Relaxed structures from a DFT study of interstitial Pd in CdTe (F-43m)

They can include metastable forms and reference structures, such as a clean host or a free molecule. Learned potentials proposed many of the starting structures, and made any amorphous part.

A periodic cell (Cd27PdTe27, charge +2), relaxed in r2SCAN+rVV10 with forces of up to 0.12 eV/Å left:
55
Lattice="9.7754 0 -9.7754 0 9.7754 -9.7754 9.7754 9.7754 0" pbc="T T T"
Te 14.67 14.586 -17.982
Te 11.414 11.361 -17.929
Te 17.919 17.841 -17.929
Te 11.395 8.12 -14.65
Te 8.162 11.392 -14.655
Te 14.636 11.384 -14.678
Te 17.959 14.575 -14.685
Te 11.325 14.692 -14.653
Te 14.645 17.918 -14.671
Pd 13.674 15.56 -13.732
Cd 16.381 16.267 -13.134
Cd 9.76 9.741 -13.025
Cd 16.244 9.782 -13.036
Cd 12.967 12.947 -13.043
Te 11.401 4.853 -11.417
Te 8.112 8.095 -11.414
Te 14.648 8.117 -11.408
Te 4.902 11.375 -11.426
Te 11.373 11.373 -11.392
Te 17.917 11.363 -11.424
Te 8.147 14.641 -11.429
Te 14.6 14.676 -11.375
Te 11.382 17.933 -11.397
Cd 6.59 3.247 -9.795
Cd 9.784 6.501 -9.81
Cd 6.513 9.772 -9.781
Cd 13.035 9.753 -9.781
Cd 19.527 9.772 -9.756
Cd 9.754 13.053 -9.766
Cd 3.212 6.568 -9.742
Te 8.132 4.902 -8.152
Te 11.381 8.117 -8.153
Te 8.142 11.381 -8.161
Te 14.652 11.4 -8.179
Te 4.887 8.14 -8.146
Te 11.401 14.64 -8.149
Cd 13.105 6.52 -6.655
Cd 6.623 0.07 -6.632
Cd 9.76 3.227 -6.607
Cd 3.262 3.263 -6.519
Cd 0.021 6.498 -6.494
Cd 6.501 6.537 -6.505
Cd 3.253 9.745 -6.505
Cd 9.766 9.783 -6.518
Cd 6.501 13.019 -6.523
Te 4.88 4.878 -4.899
Te 8.113 8.168 -4.898
Te 11.418 11.372 -4.91
Cd 6.5 3.27 -3.28
Cd 3.253 6.505 -3.26
Cd 9.811 12.989 -3.255
Cd 3.246 0.01 -3.249
Cd 9.723 6.591 -3.239
Cd 3.242 3.217 -0.047
Cd 6.505 6.494 -0.037

A periodic cell (Cd27PdTe27, charge +2, atomic moments summing to 1.5 μB), relaxed in r2SCAN+rVV10:
55
Lattice="9.7754 0 -9.7754 0 9.7754 -9.7754 9.7754 9.7754 0" pbc="T T T"
Te 14.684 14.614 -17.957
Te 11.445 11.442 -17.877
Te 17.909 17.912 -17.92
Cd 9.777 6.522 -16.29
Te 11.404 8.11 -14.665
Te 14.684 11.334 -14.694
Te 17.919 14.629 -14.693
Te 14.702 17.89 -14.742
Te 8.193 11.44 -14.625
Te 11.5 14.704 -14.586
Cd 6.596 6.519 -13.053
Cd 9.778 9.73 -13.043
Cd 3.266 9.761 -13.025
Cd 13.027 12.857 -13.046
Pd 13.076 16.603 -12.946
Te 14.578 14.675 -11.491
Te 11.401 4.864 -11.418
Te 8.135 8.131 -11.399
Te 14.659 8.111 -11.413
Te 11.376 11.341 -11.386
Te 4.89 11.36 -11.418
Te 17.869 11.44 -11.45
Te 8.15 14.633 -11.395
Te 11.332 17.926 -11.312
Cd 9.778 6.5 -9.805
Cd 13.035 9.728 -9.786
Cd 6.524 9.783 -9.768
Cd 9.776 13.018 -9.774
Cd 6.522 3.3 -9.746
Cd 3.256 6.522 -9.68
Cd 9.651 0.211 -9.644
Te 11.377 8.124 -8.164
Te 14.61 11.425 -8.18
Te 8.152 4.895 -8.139
Te 4.915 8.129 -8.14
Te 8.152 11.384 -8.148
Te 11.388 14.631 -8.139
Cd 6.624 0.189 -6.608
Cd 13.05 6.508 -6.638
Cd 3.243 3.27 -6.478
Cd 9.799 3.327 -6.495
Cd 6.515 6.507 -6.49
Cd 3.248 9.726 -6.518
Cd 9.775 9.775 -6.523
Cd 6.513 13.009 -6.529
Te 4.887 4.869 -4.882
Te 8.158 8.128 -4.895
Te 11.414 11.353 -4.879
Cd 0.024 3.266 -3.282
Cd 3.257 6.501 -3.261
Cd 6.511 9.727 -3.257
Cd 6.498 3.269 -3.244
Cd 9.723 6.532 -3.233
Cd 3.265 3.255 -0.045
Cd 6.518 6.515 -0.018

A periodic cell (Cd27PdTe27, charge +4), relaxed in r2SCAN+rVV10 with forces of up to 0.14 eV/Å left:
55
Lattice="9.7754 0 -9.7754 0 9.7754 -9.7754 9.7754 9.7754 0" pbc="T T T"
Te 14.692 14.599 -17.957
Te 11.421 11.379 -17.922
Te 17.932 17.849 -17.932
Te 11.416 8.119 -14.671
Te 14.69 11.351 -14.689
Te 17.985 14.599 -14.708
Te 8.175 11.423 -14.636
Te 11.398 14.7 -14.596
Te 14.633 17.932 -14.58
Pd 13.759 15.548 -13.731
Cd 6.7 6.517 -13.096
Cd 9.788 9.763 -13.056
Cd 13.035 6.531 -13.029
Cd 13.065 12.925 -13.008
Cd 3.205 9.79 -12.94
Cd 9.728 16.319 -12.936
Te 11.416 4.871 -11.412
Te 8.167 8.139 -11.383
Te 14.67 8.119 -11.406
Te 4.899 11.375 -11.383
Te 11.419 11.36 -11.395
Te 17.931 11.375 -11.437
Te 8.149 14.595 -11.381
Te 14.652 14.692 -11.368
Te 11.371 17.911 -11.344
Cd 9.806 6.516 -9.781
Cd 13.071 9.762 -9.756
Cd 9.749 0.021 -9.747
Cd 6.631 3.231 -9.748
Cd 3.218 6.543 -9.721
Cd 6.5 9.78 -9.743
Cd 9.779 13.012 -9.742
Te 8.164 4.914 -8.124
Te 4.897 8.116 -8.134
Te 11.409 8.129 -8.133
Te 8.169 11.351 -8.134
Te 14.672 11.404 -8.146
Te 11.428 14.6 -8.14
Cd 6.661 0.058 -6.608
Cd 9.798 3.257 -6.573
Cd 13.142 6.557 -6.637
Cd 3.268 3.253 -6.471
Cd 0.052 6.503 -6.532
Cd 6.492 6.528 -6.481
Cd 3.255 9.768 -6.515
Cd 9.771 9.767 -6.462
Cd 6.523 13.023 -6.515
Te 4.889 4.864 -4.87
Te 8.154 8.099 -4.874
Te 11.423 11.362 -4.879
Cd 6.514 9.757 -3.255
Cd 0.039 3.247 -3.244
Cd 6.487 3.263 -3.235
Cd 3.238 3.252 -0.016
Cd 6.512 6.5 -0.025

A periodic cell (Cd27PdTe27), relaxed in r2SCAN+rVV10:
55
Lattice="9.7754 0 -9.7754 0 9.7754 -9.7754 9.7754 9.7754 0" pbc="T T T"
Te 11.422 11.382 -17.934
Te 14.672 14.646 -17.946
Te 17.941 17.89 -17.942
Cd 16.276 13.05 -16.27
Te 11.404 8.137 -14.662
Te 8.144 11.394 -14.661
Te 14.669 11.374 -14.661
Te 11.328 14.643 -14.679
Te 17.935 14.652 -14.667
Te 14.67 17.998 -14.681
Pd 13.74 15.579 -13.735
Cd 6.553 6.531 -13.038
Cd 13.034 6.519 -13.032
Cd 9.779 9.78 -13.035
Cd 13.04 12.996 -13.024
Te 11.404 4.879 -11.403
Te 8.146 8.145 -11.404
Te 14.663 8.135 -11.406
Te 4.898 11.399 -11.408
Te 11.401 11.396 -11.4
Te 17.936 11.382 -11.422
Te 8.152 14.653 -11.412
Te 11.408 17.918 -11.406
Te 14.675 14.658 -11.318
Cd 6.566 3.217 -9.761
Cd 3.249 6.542 -9.752
Cd 9.775 6.523 -9.777
Cd 0.011 9.773 -9.785
Cd 6.523 9.787 -9.77
Cd 13.035 9.774 -9.777
Cd 9.771 13.042 -9.77
Te 8.143 4.885 -8.148
Te 4.897 8.143 -8.14
Te 11.403 8.138 -8.147
Te 8.142 11.406 -8.139
Te 14.659 11.393 -8.149
Te 11.408 14.651 -8.146
Cd 6.576 0.018 -6.574
Cd 9.756 3.216 -6.567
Cd 13.044 6.514 -6.56
Cd 3.264 3.265 -6.513
Cd 0.014 6.51 -6.513
Cd 6.519 6.523 -6.509
Cd 3.266 9.769 -6.513
Cd 9.775 9.781 -6.518
Te 4.889 4.883 -4.888
Te 8.152 8.136 -4.891
Te 11.404 11.399 -4.895
Cd 0.012 3.265 -3.265
Cd 6.52 3.269 -3.26
Cd 6.524 9.762 -3.261
Cd 3.251 0.023 -3.248
Cd 9.778 6.531 -3.25
Cd 3.266 3.258 -0.013
Cd 6.522 6.511 -0.016

A periodic cell (Cd27PdTe27, charge +1, atomic moments summing to 0.7 μB), relaxed in r2SCAN+rVV10 with forces of up to 0.13 eV/Å left:
55
Lattice="9.7754 0 -9.7754 0 9.7754 -9.7754 9.7754 9.7754 0" pbc="T T T"
Te 14.668 14.598 -17.976
Te 11.41 11.365 -17.936
Te 17.923 17.849 -17.933
Te 11.393 8.118 -14.657
Te 8.161 11.396 -14.663
Te 14.637 11.381 -14.674
Te 17.949 14.588 -14.686
Te 11.33 14.69 -14.656
Te 14.655 17.942 -14.677
Pd 13.681 15.579 -13.72
Cd 16.366 16.269 -13.116
Cd 9.759 9.741 -13.034
Cd 16.25 9.772 -13.038
Cd 12.989 12.964 -13.033
Te 11.4 4.853 -11.42
Te 8.117 8.105 -11.416
Te 14.647 8.122 -11.409
Te 4.9 11.379 -11.426
Te 11.374 11.378 -11.397
Te 17.918 11.366 -11.428
Te 8.144 14.642 -11.426
Te 14.617 14.672 -11.366
Te 11.389 17.928 -11.404
Cd 6.582 3.244 -9.791
Cd 9.784 6.501 -9.809
Cd 6.512 9.771 -9.78
Cd 13.027 9.752 -9.779
Cd 19.526 9.762 -9.767
Cd 9.752 13.044 -9.768
Cd 3.222 6.558 -9.746
Te 8.137 4.903 -8.154
Te 11.388 8.116 -8.152
Te 8.138 11.386 -8.156
Te 14.654 11.4 -8.18
Te 11.402 14.639 -8.154
Te 4.883 8.148 -8.146
Cd 6.608 0.055 -6.62
Cd 9.767 3.231 -6.597
Cd 13.095 6.512 -6.627
Cd 3.262 3.258 -6.521
Cd 0.017 6.486 -6.503
Cd 6.499 6.531 -6.511
Cd 3.245 9.749 -6.506
Cd 9.768 9.776 -6.524
Cd 6.494 13.015 -6.52
Te 4.881 4.878 -4.899
Te 8.117 8.163 -4.901
Te 11.414 11.376 -4.912
Cd 3.246 0.006 -3.253
Cd 6.505 3.263 -3.278
Cd 3.252 6.502 -3.259
Cd 9.802 12.99 -3.262
Cd 9.727 6.577 -3.242
Cd 3.245 3.217 -0.04
Cd 6.504 6.492 -0.034

A periodic cell (Cd27PdTe27, charge +3, atomic moments summing to 0.7 μB), relaxed in r2SCAN+rVV10 with forces of up to 0.15 eV/Å left:
55
Lattice="9.7754 0 -9.7754 0 9.7754 -9.7754 9.7754 9.7754 0" pbc="T T T"
Te 14.675 14.588 -17.982
Te 11.412 11.362 -17.933
Te 17.923 17.843 -17.935
Cd 13.016 9.753 -16.284
Te 11.397 8.111 -14.66
Te 8.163 11.4 -14.658
Te 14.644 11.373 -14.687
Te 17.96 14.58 -14.699
Te 11.342 14.702 -14.641
Te 14.622 17.92 -14.648
Pd 13.7 15.547 -13.747
Cd 6.628 6.496 -13.123
Cd 9.757 9.742 -13.045
Cd 16.247 9.779 -13.035
Cd 12.991 12.94 -13.023
Te 11.403 4.849 -11.421
Te 8.122 8.103 -11.412
Te 14.65 8.115 -11.413
Te 4.903 11.375 -11.422
Te 11.374 11.362 -11.398
Te 17.914 11.366 -11.434
Te 8.141 14.631 -11.425
Te 14.6 14.681 -11.383
Te 11.375 17.93 -11.389
Cd 6.593 3.247 -9.789
Cd 9.783 6.5 -9.812
Cd 6.504 9.776 -9.776
Cd 13.039 9.755 -9.779
Cd 19.519 9.775 -9.761
Cd 9.75 13.051 -9.765
Cd 3.203 6.568 -9.734
Te 11.382 8.115 -8.16
Te 8.143 11.372 -8.162
Te 14.651 11.402 -8.18
Te 11.404 14.628 -8.154
Te 8.136 4.905 -8.149
Te 4.885 8.135 -8.148
Cd 13.106 6.527 -6.664
Cd 6.631 0.066 -6.636
Cd 9.768 3.236 -6.606
Cd 3.258 3.264 -6.514
Cd 0.023 6.497 -6.509
Cd 6.489 6.537 -6.504
Cd 9.764 9.784 -6.514
Cd 6.5 13.021 -6.523
Te 4.878 4.871 -4.898
Te 8.119 8.151 -4.903
Te 11.415 11.371 -4.913
Cd 6.496 3.272 -3.275
Cd 3.251 6.511 -3.26
Cd 9.803 12.996 -3.256
Cd 3.223 0.022 -3.225
Cd 9.711 6.59 -3.217
Cd 3.239 3.222 -0.04
Cd 6.505 6.5 -0.035

A periodic cell (Cd27PdTe27, charge +3, atomic moments summing to 2.1 μB), relaxed in r2SCAN+rVV10 with forces of up to 0.12 eV/Å left:
55
Lattice="9.7754 0 -9.7754 0 9.7754 -9.7754 9.7754 9.7754 0" pbc="T T T"
Te 14.676 14.601 -17.979
Te 11.425 11.369 -17.945
Te 17.92 17.856 -17.938
Te 11.399 8.109 -14.668
Te 14.666 11.356 -14.709
Te 17.955 14.601 -14.709
Te 8.151 11.395 -14.649
Te 11.362 14.724 -14.628
Te 14.614 17.931 -14.638
Pd 13.701 15.597 -13.722
Cd 6.648 6.487 -13.081
Cd 9.779 9.746 -13.051
Cd 13.037 12.906 -13.056
Cd 16.256 9.758 -13.041
Te 17.915 11.376 -11.457
Te 11.405 4.858 -11.429
Te 8.133 8.132 -11.403
Te 14.651 8.118 -11.42
Te 4.891 11.377 -11.429
Te 11.387 11.384 -11.411
Te 8.13 14.628 -11.418
Te 14.612 14.702 -11.39
Te 11.362 17.937 -11.376
Cd 9.792 6.499 -9.805
Cd 6.49 9.787 -9.771
Cd 13.039 9.758 -9.803
Cd 19.501 9.789 -9.755
Cd 9.753 13.041 -9.775
Cd 6.606 3.181 -9.743
Cd 3.191 6.565 -9.73
Te 8.143 4.902 -8.151
Te 4.886 8.13 -8.154
Te 11.389 8.141 -8.161
Te 8.145 11.375 -8.164
Te 14.639 11.386 -8.168
Te 11.402 14.621 -8.157
Cd 13.066 6.501 -6.668
Cd 6.618 0.05 -6.62
Cd 9.751 3.187 -6.603
Cd 3.255 3.262 -6.511
Cd 6.488 6.527 -6.502
Cd 3.234 9.741 -6.516
Cd 9.758 9.786 -6.508
Cd 6.506 13.02 -6.531
Cd 9.803 16.272 -6.528
Te 4.876 4.871 -4.902
Te 8.128 8.14 -4.905
Te 11.41 11.378 -4.913
Cd 6.486 3.27 -3.267
Cd 3.253 6.509 -3.262
Cd 9.8 13.012 -3.274
Cd 3.197 0.024 -3.214
Cd 9.704 6.581 -3.198
Cd 3.246 3.235 -0.041
Cd 6.503 6.503 -0.036

A periodic cell (Cd27PdTe27, charge +1, atomic moments summing to 0.7 μB), relaxed in r2SCAN+rVV10 with forces of up to 0.13 eV/Å left:
55
Lattice="9.7754 0 -9.7754 0 9.7754 -9.7754 9.7754 9.7754 0" pbc="T T T"
Te 11.377 11.381 -17.967
Te 14.598 14.667 -17.982
Te 17.893 17.921 -17.964
Cd 16.293 13.146 -16.385
Cd 9.768 12.994 -16.303
Te 11.403 8.087 -14.658
Te 8.108 11.374 -14.696
Te 14.714 11.382 -14.693
Te 11.355 14.685 -14.722
Te 17.916 14.659 -14.681
Te 14.636 17.899 -14.693
Pd 12.307 10.513 -13.773
Cd 13.002 13.151 -13.088
Cd 16.256 16.286 -13.069
Cd 9.675 9.784 -13.003
Te 8.094 14.66 -11.476
Te 11.37 4.852 -11.431
Te 8.113 8.099 -11.412
Te 14.645 8.121 -11.432
Te 4.859 11.366 -11.443
Te 11.393 11.387 -11.359
Te 17.902 11.393 -11.43
Te 14.652 14.636 -11.419
Te 11.379 17.9 -11.442
Cd 9.759 6.482 -9.787
Cd 13.045 9.737 -9.764
Cd 6.486 9.772 -9.803
Cd 16.282 13.014 -9.786
Cd 9.697 13.145 -9.78
Cd 13 16.288 -9.822
Te 8.133 4.847 -8.161
Te 4.875 8.097 -8.183
Te 11.355 8.139 -8.181
Te 8.114 11.401 -8.186
Te 14.645 11.388 -8.165
Te 11.398 14.658 -8.158
Cd 13.002 6.546 -6.558
Cd 3.275 9.776 -6.622
Cd 9.723 16.301 -6.582
Cd 6.508 6.485 -6.539
Cd 9.746 9.788 -6.546
Cd 16.259 9.759 -6.543
Cd 13.01 13.01 -6.538
Te 4.865 4.856 -4.925
Te 8.115 8.136 -4.939
Te 11.379 11.381 -4.92
Cd 6.475 3.227 -3.298
Cd 9.739 6.541 -3.296
Cd 6.531 9.742 -3.256
Cd 13.004 9.761 -3.297
Cd 9.757 13.012 -3.292
Cd 3.271 6.454 -3.246
Cd 3.234 3.228 -0.049
Cd 6.501 6.517 -0.029
Cd 9.758 9.769 -0.047

A periodic cell (Cd27PdTe27, charge +1, atomic moments summing to 0.7 μB), relaxed in r2SCAN+rVV10 with forces of up to 0.13 eV/Å left:
55
Lattice="9.7754 0 -9.7754 0 9.7754 -9.7754 9.7754 9.7754 0" pbc="T T T"
Te 11.404 11.382 -17.959
Te 14.663 14.621 -17.967
Te 17.909 17.91 -17.997
Cd 9.733 6.619 -16.297
Te 11.447 8.123 -14.683
Te 8.139 11.393 -14.724
Te 14.673 11.393 -14.691
Te 11.393 14.646 -14.709
Te 17.939 14.633 -14.716
Te 14.639 17.919 -14.742
Cd 6.585 6.628 -13.17
Cd 9.719 9.736 -13.139
Cd 6.519 12.999 -13.054
Cd 13.079 13.082 -13.127
Te 14.69 8.093 -11.454
Te 17.907 11.397 -11.458
Te 8.15 14.628 -11.454
Te 11.36 17.918 -11.459
Te 11.409 4.845 -11.44
Te 8.165 8.127 -11.417
Te 11.441 11.284 -11.44
Te 4.885 11.362 -11.444
Te 14.719 14.698 -11.424
Pd 12.422 13.534 -10.427
Cd 9.793 6.475 -9.808
Cd 13.085 9.677 -9.778
Cd 6.492 9.753 -9.806
Cd 9.729 13.037 -9.791
Cd 16.319 13.032 -9.808
Cd 6.522 16.246 -9.816
Cd 12.973 16.365 -9.813
Te 8.145 4.875 -8.173
Te 4.871 8.119 -8.171
Te 11.397 8.102 -8.176
Te 8.148 11.36 -8.193
Te 14.663 11.39 -8.205
Te 11.432 14.619 -8.101
Cd 9.783 3.255 -6.57
Cd 13.035 6.479 -6.569
Cd 9.778 9.75 -6.553
Cd 3.265 9.791 -6.553
Cd 16.294 9.784 -6.583
Cd 6.525 13.024 -6.57
Cd 3.304 3.199 -6.481
Cd 6.508 6.504 -6.55
Te 4.911 4.857 -4.904
Te 8.135 8.123 -4.935
Te 11.396 11.357 -4.916
Cd 3.272 6.469 -3.276
Cd 9.763 6.499 -3.308
Cd 6.522 9.756 -3.295
Cd 13.033 9.755 -3.286
Cd 9.789 13.015 -3.292
Cd 3.263 3.229 -0.041
Cd 9.765 9.806 -0.044

A periodic cell (Cd27PdTe27), relaxed in r2SCAN+rVV10 with forces of up to 0.18 eV/Å left:
55
Lattice="9.7754 0 -9.7754 0 9.7754 -9.7754 9.7754 9.7754 0" pbc="T T T"
Cd 16.274 16.284 -19.53
Te 11.373 11.421 -17.961
Te 14.619 14.656 -17.945
Te 17.902 17.935 -17.949
Cd 16.244 13.032 -16.316
Cd 19.472 16.253 -16.326
Te 11.359 8.176 -14.777
Te 8.117 11.404 -14.67
Te 14.634 11.39 -14.699
Te 17.871 14.643 -14.678
Te 11.373 14.657 -14.701
Te 14.635 17.913 -14.692
Cd 12.973 6.516 -13.074
Cd 13.03 13.062 -13.087
Cd 9.717 9.801 -13.012
Cd 16.248 16.295 -13.048
Pd 12.355 9.149 -12.436
Te 14.716 8.154 -11.464
Te 11.364 4.885 -11.438
Te 8.094 8.132 -11.426
Te 4.848 11.401 -11.435
Te 17.914 11.405 -11.432
Te 11.39 11.495 -11.423
Te 14.642 14.649 -11.422
Te 8.108 14.664 -11.433
Te 11.383 17.908 -11.44
Cd 12.998 3.277 -9.818
Cd 9.742 6.53 -9.81
Cd 6.471 9.771 -9.816
Cd 12.997 9.76 -9.794
Cd 16.271 13.022 -9.797
Cd 12.998 16.281 -9.806
Cd 9.677 13.056 -9.74
Te 8.114 4.881 -8.176
Te 4.858 8.13 -8.192
Te 11.372 8.13 -8.172
Te 8.09 11.372 -8.159
Te 14.634 11.376 -8.186
Te 11.374 14.647 -8.168
Cd 3.249 9.801 -6.588
Cd 13.032 13.035 -6.554
Cd 9.735 3.261 -6.54
Cd 6.493 6.535 -6.547
Cd 12.998 6.527 -6.538
Cd 9.767 9.781 -6.547
Cd 16.272 9.786 -6.53
Te 4.851 4.903 -4.916
Te 8.14 8.139 -4.928
Te 11.385 11.405 -4.925
Cd 6.47 3.275 -3.28
Cd 9.752 6.513 -3.288
Cd 6.536 9.805 -3.313
Cd 13.005 9.779 -3.295
Cd 9.757 13.036 -3.292
Cd 9.772 9.782 -0.037

A periodic cell (Cd27PdTe27), relaxed in r2SCAN+rVV10:
55
Lattice="9.7754 0 -9.7754 0 9.7754 -9.7754 9.7754 9.7754 0" pbc="T T T"
Te 11.391 11.426 -17.917
Te 14.66 14.646 -17.917
Te 17.925 17.934 -17.927
Cd 9.778 6.535 -16.295
Cd 13.033 9.822 -16.288
Cd 9.716 12.952 -16.251
Cd 16.268 19.527 -16.289
Te 11.408 8.16 -14.673
Te 14.653 11.453 -14.67
Te 11.276 14.728 -14.696
Te 17.919 14.666 -14.684
Te 14.624 17.89 -14.688
Te 8.092 11.35 -14.611
Cd 6.533 6.557 -13.056
Cd 13.037 13.179 -13.109
Cd 13.01 6.55 -13.015
Cd 9.784 9.759 -13.008
Cd 6.483 13.023 -12.992
Cd 9.708 16.295 -12.927
Te 14.745 8.16 -11.489
Te 11.4 11.507 -11.498
Te 11.383 4.877 -11.429
Te 8.161 8.122 -11.381
Te 4.847 11.365 -11.39
Te 17.927 11.456 -11.406
Te 14.661 14.719 -11.413
Te 11.386 17.941 -11.4
Te 8.1 14.623 -11.338
Cd 13.331 10.106 -10.055
Cd 9.765 0.043 -9.78
Cd 13.02 3.292 -9.785
Cd 6.589 3.404 -9.792
Cd 3.247 6.563 -9.763
Cd 9.882 6.587 -9.76
Cd 6.526 9.782 -9.773
Cd 16.267 6.545 -9.744
Cd 9.771 13.015 -9.73
Te 11.669 8.378 -8.413
Te 4.879 8.16 -8.127
Te 8.184 11.332 -8.116
Te 14.768 11.515 -8.132
Te 11.405 14.667 -8.15
Te 8.176 4.963 -8.038
Pd 10.236 6.618 -7.004
Cd 12.993 6.568 -6.621
Cd 9.853 9.57 -6.627
Cd 6.55 13.021 -6.547
Cd 12.987 13.015 -6.511
Cd 6.411 6.507 -6.448
Te 11.346 11.33 -4.954
Te 8.145 8.106 -4.894
Te 4.822 4.84 -4.841
Cd 13.01 9.787 -3.298
Cd 6.585 9.851 -3.326
Cd 9.792 13.027 -3.317

A periodic cell (Cd27PdTe27, charge +2, atomic moments summing to 1.4 μB), relaxed in r2SCAN+rVV10 with forces of up to 0.12 eV/Å left:
55
Lattice="9.7754 0 -9.7754 0 9.7754 -9.7754 9.7754 9.7754 0" pbc="T T T"
Te 11.439 11.392 -17.914
Te 14.658 14.653 -17.94
Te 17.906 17.881 -17.94
Cd 9.763 13.004 -16.306
Cd 16.257 13.031 -16.307
Te 11.393 8.111 -14.672
Te 14.656 11.375 -14.685
Te 11.38 14.641 -14.689
Te 17.901 14.641 -14.678
Te 14.618 17.87 -14.722
Te 8.156 11.39 -14.632
Cd 12.963 12.961 -13.104
Cd 6.616 6.536 -13.021
Cd 9.786 9.739 -13.039
Pd 13.675 16.935 -12.397
Te 14.595 14.595 -11.475
Te 11.347 17.868 -11.455
Te 11.395 4.864 -11.42
Te 8.164 8.143 -11.373
Te 14.635 8.118 -11.431
Te 4.902 11.411 -11.387
Te 11.382 11.375 -11.411
Te 17.897 11.38 -11.443
Te 8.127 14.648 -11.412
Cd 13.027 3.277 -9.79
Cd 9.799 6.499 -9.787
Cd 13.018 9.748 -9.814
Cd 6.516 9.78 -9.773
Cd 9.754 13.025 -9.808
Cd 9.727 0.087 -9.697
Cd 6.575 3.236 -9.719
Cd 3.269 6.535 -9.678
Te 11.385 8.145 -8.164
Te 14.627 11.38 -8.174
Te 11.384 14.639 -8.169
Te 8.159 4.885 -8.143
Te 4.915 8.143 -8.127
Te 8.135 11.412 -8.15
Cd 6.596 0.087 -6.57
Cd 12.976 6.476 -6.586
Cd 6.508 6.49 -6.505
Cd 3.25 9.739 -6.504
Cd 9.746 9.769 -6.543
Cd 13.029 13.035 -6.522
Cd 9.774 16.29 -6.519
Te 4.872 4.861 -4.901
Te 8.123 8.142 -4.912
Te 11.382 11.379 -4.91
Cd -0.001 3.26 -3.261
Cd 6.5 3.271 -3.269
Cd 3.243 6.492 -3.276
Cd 9.704 6.474 -3.321
Cd 6.479 9.746 -3.275
Cd 3.269 0.098 -3.249
Cd 6.485 6.516 -0.037

A periodic cell (Cd27PdTe27, charge +2, atomic moments summing to 1.4 μB), relaxed in r2SCAN+rVV10 with forces of up to 0.16 eV/Å left:
55
Lattice="9.7754 0 -9.7754 0 9.7754 -9.7754 9.7754 9.7754 0" pbc="T T T"
Cd 9.806 9.793 -19.487
Te 11.423 11.413 -17.931
Te 14.664 14.692 -17.914
Te 17.912 17.92 -17.947
Cd 9.774 6.546 -16.297
Cd 16.278 13.046 -16.316
Te 11.395 8.143 -14.682
Te 8.136 11.394 -14.68
Te 14.638 11.413 -14.706
Te 11.399 14.634 -14.713
Te 17.911 14.658 -14.686
Te 14.641 17.94 -14.689
Cd 13.012 6.541 -13.053
Cd 6.522 6.556 -13.067
Cd 9.764 9.777 -13.061
Cd 12.993 13.013 -13.069
Cd 9.749 3.39 -12.963
Cd 3.352 9.825 -13.021
Te 17.847 11.344 -11.451
Te 14.647 14.655 -11.484
Te 11.343 17.836 -11.488
Te 11.417 4.924 -11.372
Te 8.138 8.144 -11.433
Te 14.644 8.128 -11.413
Te 4.895 11.431 -11.375
Te 11.383 11.391 -11.437
Te 8.11 14.642 -11.416
Cd 13.043 3.299 -9.761
Cd 9.774 6.586 -9.78
Cd 6.546 9.786 -9.803
Cd 13.006 9.783 -9.824
Cd 9.761 13.022 -9.825
Cd 6.454 3.373 -9.718
Cd 3.347 6.493 -9.737
Te 8.175 4.896 -8.168
Te 4.897 8.168 -8.167
Te 8.131 11.425 -8.17
Te 14.654 11.382 -8.183
Te 11.365 14.676 -8.197
Te 11.406 8.174 -8.149
Cd 3.384 3.423 -6.63
Cd 6.53 6.539 -6.557
Cd 9.763 9.817 -6.57
Cd 6.525 0.026 -6.531
Cd 9.756 3.239 -6.536
Cd 13.008 6.539 -6.531
Cd 3.244 9.77 -6.527
Te 4.916 4.922 -4.877
Te 8.15 8.158 -4.928
Te 11.397 11.465 -4.949
Cd 9.694 6.422 -3.352
Cd 6.513 3.243 -3.281
Cd 6.418 9.726 -3.344
Pd 10.355 10.332 -2.759
Cd 6.508 6.527 -0.018

A periodic cell (Cd27PdTe27, charge +2), relaxed in r2SCAN+rVV10 with forces of up to 0.13 eV/Å left:
55
Lattice="9.7754 0 -9.7754 0 9.7754 -9.7754 9.7754 9.7754 0" pbc="T T T"
Te 11.418 11.41 -17.928
Te 14.663 14.687 -17.923
Te 17.923 17.9 -17.942
Cd 9.774 6.518 -16.292
Cd 16.28 13.055 -16.311
Te 11.392 8.137 -14.69
Te 8.135 11.385 -14.688
Te 14.643 11.404 -14.707
Te 11.4 14.642 -14.708
Te 17.923 14.64 -14.667
Te 14.658 17.919 -14.682
Cd 6.529 6.542 -13.054
Cd 13.017 6.542 -13.065
Cd 9.763 9.774 -13.066
Cd 13.004 13.017 -13.074
Cd 9.8 3.373 -12.985
Te 17.851 11.364 -11.465
Te 14.632 14.664 -11.472
Te 11.363 17.864 -11.477
Te 11.426 4.924 -11.376
Te 8.137 8.146 -11.428
Te 14.637 8.137 -11.419
Te 4.895 11.421 -11.401
Te 11.382 11.393 -11.445
Te 8.124 14.648 -11.418
Cd 13.045 3.285 -9.77
Cd 6.472 3.388 -9.755
Cd 3.301 6.53 -9.765
Cd 9.764 6.572 -9.781
Cd 6.53 9.796 -9.803
Cd 13.008 9.797 -9.82
Cd 9.763 13.023 -9.82
Cd 9.74 0.057 -9.72
Te 8.167 4.895 -8.154
Te 4.896 8.159 -8.169
Te 11.408 8.16 -8.166
Te 8.126 11.422 -8.172
Te 14.658 11.394 -8.185
Te 11.372 14.668 -8.201
Cd 3.327 3.398 -6.598
Cd 9.739 9.779 -6.58
Cd 9.762 3.241 -6.532
Cd 13.012 6.543 -6.53
Cd 6.524 6.552 -6.541
Cd 3.247 9.773 -6.535
Cd 16.294 9.793 -6.546
Te 11.366 11.403 -4.957
Te 4.909 4.902 -4.886
Te 8.149 8.148 -4.907
Cd 3.326 0.073 -3.311
Cd 6.523 3.247 -3.279
Cd 9.727 6.453 -3.325
Cd 6.442 9.744 -3.323
Pd 10.413 10.384 -2.625
Cd 6.504 6.533 -0.031
